TbRu2Si2 (I4/mmm): theory against experiment

### Volume
| source | value | notes |
|---|---|---|
| expt. | 16.22 Å³/atom | diffraction |
| expt. | 16.53 Å³/atom | diffraction |
| r2SCAN | 16.57 Å³/atom | calculated |
| PBE | 16.81 Å³/atom | calculated |